DFT results

* rhombohedral ordered ZnS0.5Se0.5 [No. 160]: PET-OMat-S+D3(BJ) (machine-learned potential) cell volume per atom 21 Å3/atom
* rhombohedral Zr3C2 [No. 166], in the Ta3C2 lattice: r²SCAN electronic DOS in a window of about ±0.2 eV centered on the Fermi energy 0.364 states/eV per atom, direction-averaged Drude plasma frequency 3.438 eV, ab-plane unscreened plasma frequency 3.448 eV, c-axis unscreened plasma energy 3.416 eV, ρ × λ (directional average) 19.38 10⁻¹⁶ Ω m², product of resistivity and electron mean free path in the ab plane 19.36 10⁻¹⁶ Ω m²
* CuSiO3 [Pmma], -1% biaxial strain in the (001) plane: PBEsol+SOC (remark: not the ground state) calculated E_gap 0.3 eV; vs measured: unstrained CuSiO3 (dehydrated dioptase, R-3): band gap = 3.52 eV (powder, 300 K, UV-VIS reflectance)
* trigonal LaZrPt2Ge2 [No. 164]: PBEsol B0 129 GPa
* orthorhombic H5NCl2 [No. 44], 4 GPa: LDA cell volume per atom 11 Å3/atom
* antiperovskite tetracobalt nitride, -1.5% isotropic strain within the (111) plane: TASK magnetic moment 1.4 μB/atom
* cubic VIrPb [No. 216]: PET-OMat-S (machine-learned potential) heat of formation 0.1 eV/atom
* trigonal ZrHf2SSe5 [No. 156], uniaxial [11-20] strain of -1.5%: rVV10 strain energy 1.958 meV/atom, tension-positive uniaxial stress -1.666 GPa
* rhombohedral V2Ta3 [No. 166]: r²SCAN ab-plane electron-phonon resistivity at 300 K 34.32 μΩ cm, c-axis electron-phonon resistivity at 300 K 31.58 μΩ cm, λ 1.089, electronic mean free path ℓ at 300 K 2.023 nm
* rhombohedral CdZn2In2O6 [No. 160], -1.5% isotropic strain within the (11-20) plane: HSE06 lattice parameter c 42.52 angstrom, mass density 6.463 g cm⁻³, mean nearest-neighbour distance 2.029 angstrom, shortest O–X distance (X in the first shell) 1.927 angstrom, largest O–ligand distance in the first coordination shell 2.172 angstrom, out-of-plane strain ε⊥ for the (11-20) orientation 1.698 %
* trigonal ordered InAs0.25Sb0.75 [No. 156]: PET-OMat-S (machine-learned potential) cell volume per atom 35 Å3/atom
* rhombohedral Ga4C3 [No. 166]: PBEsol (remark: doubtful: the gap is so narrow that the bands may be inverted) electron effective mass m* 0.21 m0
* rock-salt hafnium(IV) carbide, uniaxial [110] strain of +1%: r²SCAN cell volume per atom 13 Å3/atom
* tetragonal TiTaGe [No. 129]: PBEsol heat of formation -0.5 eV/atom
* rhombohedral Li5Br4F [No. 166]: PBEsol (remark: doubtful: the cell is unstable against strain in DFT) c11 17.20 GPa, c12 64.77 GPa, c13 17.64 GPa, c33 54.64 GPa, c44 15.48 GPa, Hill shear modulus 10.58 GPa
* rhombohedral NaRuF6 [No. 148], -0.5% isotropic strain within the (0001) plane: PET-OMat-S (machine-learned potential) (remark: doubtful: it relaxed to a cell whose proportions differ from the given one's by over 8%) cell volume per atom 17 Å3/atom
* trigonal ordered Mg1.5Zn0.5SnO4 [No. 164]: rigid-ion Morse (force field) cell volume per atom 12 Å3/atom
* orthorhombic MgGaAsO [No. 29]: MACE-MPA-0 (machine-learned potential) cell volume per atom 17 Å3/atom
* CuHg2GaS4 [I-4]: r²SCAN softest optical mode frequency at q = 0 (negative if unstable) 35.51 cm^-1, κl,avg (300 K) 1.149 W m-1 K-1, lattice thermal conductivity perpendicular to the c axis at 300 K 1.185 W m-1 K-1, phonon thermal conductivity along the c-axis at 300 K 1.075 W m-1 K-1, average lattice thermal conductivity of the isotopically pure crystal at 300 K 1.152 W m-1 K-1
* Ba2CrSbO6 [Fm-3m], -0.75% biaxial strain in the (111) plane: TASK magnetic moment 0.3 μB/atom
* hexagonal EuIr3B2 [No. 191]: HSE06 electronic DOS in a window of about ±0.2 eV centered on the Fermi energy 0.151 states/eV per atom, DOS spin polarization near EF 19.30 %, Hill shear modulus 149.7 GPa, Hill-averaged Young's modulus 373.4 GPa, c11 439.5 GPa, c12 150.7 GPa
* CaGeN [P4/nmm], +3% uniaxial strain along [001], other dimensions held: HSE06 softest optical mode frequency at q = 0 (negative if unstable) 127.3 cm^-1
* alpha-sodium aluminum dioxide: MS-B86bl cell volume per atom 10 Å3/atom
* cubic Ba2ZnPb [No. 225]: PBEsol heat of formation -0.4 eV/atom